With r2SCAN+SOC, we obtain for Ca$_{3}$Na$_{3}$IO$_{8}$ (space group No. 166) a r2SCAN E$_{g}$ w/ SOC of 1.49 eV. With r2SCAN+SOC, we obtain for Be$_{8}$Na$_{5}$RbO$_{11}$ (space group No. 2) a r2SCAN E$_{g}$ w/ SOC of 4.50 eV. With r2SCAN+SOC, we obtain for Nb$_{3}$SeBr$_{7}$ (space group No. 156) a r2SCAN E$_{g}$ w/ SOC of 0.91 eV. Calculations on RhKP$_{4}$O$_{12}$ (space group No. 12) with r2SCAN+SOC yield a r2SCAN E$_{g}$ w/ SOC of 2.38 eV. Calculations on β-sodium trioxovanadate(V) (space group No. 62) with r2SCAN+SOC yield a r2SCAN E$_{g}$ w/ SOC of 3.37 eV. As measured, NaVO3 (C2/c) has a band gap of 3.1 eV (powder, 295 K, diffuse reflectance). With r2SCAN+SOC, we obtain for BiCaS$_{2}$F (space group No. 129) a r2SCAN E$_{g}$ w/ SOC of 0.39 eV. With r2SCAN+SOC, we obtain for FrAu (space group Pm-3m) a r2SCAN E$_{g}$ w/ SOC of 1.23 eV. Calculations on C$_{3}$H$_{3}$N$_{3}$S$_{3}$ (space group No. 2) with r2SCAN+SOC yield a r2SCAN E$_{g}$ w/ SOC of 2.19 eV. Calculations on PbRb$_{2}$CsBr$_{5}$ (space group No. 71) with r2SCAN+SOC yield a r2SCAN E$_{g}$ w/ SOC of 2.42 eV. Calculations on AuRbH$_{4}$ (space group No. 15) with r2SCAN+SOC yield a r2SCAN E$_{g}$ w/ SOC of 3.90 eV. With r2SCAN+SOC, we obtain for AuNa$_{2}$Sb (space group No. 63) a r2SCAN E$_{g}$ w/ SOC of 0.38 eV. With r2SCAN+SOC, we obtain for NaCa$_{4}$B$_{3}$O$_{9}$ (space group No. 40) a r2SCAN E$_{g}$ w/ SOC of 4.86 eV. Calculations on Hf$_{3}$Ca$_{2}$O$_{8}$ (space group No. 12) with r2SCAN+SOC yield a r2SCAN E$_{g}$ w/ SOC of 4.72 eV. With r2SCAN+SOC, we obtain for VCeO$_{4}$F (space group No. 12) a r2SCAN E$_{g}$ w/ SOC of 1.55 eV. Calculations on SiCH2Cl3 (space group P2_1/c) with r2SCAN+SOC yield a r2SCAN E$_{g}$ w/ SOC of 6.13 eV. With r2SCAN+SOC, we obtain for HgBaSiS$_{4}$ (space group No. 40) a r2SCAN E$_{g}$ w/ SOC of 2.53 eV. With r2SCAN+SOC, we obtain for Hg$_{2}$SeO$_{2}$F$_{2}$ (space group No. 13) a r2SCAN E$_{g}$ w/ SOC of 3.59 eV. Calculations on FeP$_{3}$ (space group No. 2) with r2SCAN+SOC yield a r2SCAN E$_{g}$ w/ SOC of 0.90 eV. With r2SCAN+SOC, we obtain for LiPF (space group P-3m1) a r2SCAN E$_{g}$ w/ SOC of 2.19 eV. Calculations on C17H12N2O3 (space group Cc) with r2SCAN+SOC yield a r2SCAN E$_{g}$ w/ SOC of 2.34 eV. Calculations on PdP$_{2}$S$_{6}$ (space group No. 5) with r2SCAN+SOC yield a r2SCAN E$_{g}$ w/ SOC of 0.70 eV. Calculations on LiSO$_{3}$Cl (lithium chlorosulfonate) (space group No. 12) with r2SCAN+SOC yield a r2SCAN E$_{g}$ w/ SOC of 5.17 eV. Calculations on CeBr4 (space group C2/m) with r2SCAN+SOC yield a r2SCAN E$_{g}$ w/ SOC of 0.98 eV. Calculations on C6H6BFO2 (space group P21/c) with r2SCAN+SOC yield a r2SCAN E$_{g}$ w/ SOC of 4.09 eV. With r2SCAN+SOC, we obtain for double antiperovskite Na$_{6}$OSI$_{2}$ a r2SCAN E$_{g}$ w/ SOC of 2.90 eV. Calculations on GaScBa$_{2}$S$_{5}$ (space group No. 36) with r2SCAN+SOC yield a r2SCAN E$_{g}$ w/ SOC of 2.19 eV. With r2SCAN+SOC, we obtain for C$_{4}$H$_{6}$F$_{4}$O$_{2}$ (space group No. 14) a r2SCAN E$_{g}$ w/ SOC of 6.57 eV. With r2SCAN+SOC, we obtain for C$_{6}$H$_{2}$N$_{2}$S$_{2}$ (space group No. 2) a r2SCAN E$_{g}$ w/ SOC of 2.28 eV. Calculations on GaCsH$_{4}$ (space group No. 137) with r2SCAN+SOC yield a r2SCAN E$_{g}$ w/ SOC of 5.03 eV. With r2SCAN+SOC, we obtain for ordered TaIrSn$_{0.5}$Ge$_{0.5}$ (space group No. 6) a r2SCAN E$_{g}$ w/ SOC of 1.08 eV. With r2SCAN+SOC, we obtain for K3In3SnS8 (space group R-3m) a r2SCAN E$_{g}$ w/ SOC of 1.79 eV. With r2SCAN+SOC, we obtain for C$_{11}$H$_{11}$F$_{3}$N$_{2}$O$_{4}$S (space group No. 2) a r2SCAN E$_{g}$ w/ SOC of 3.12 eV.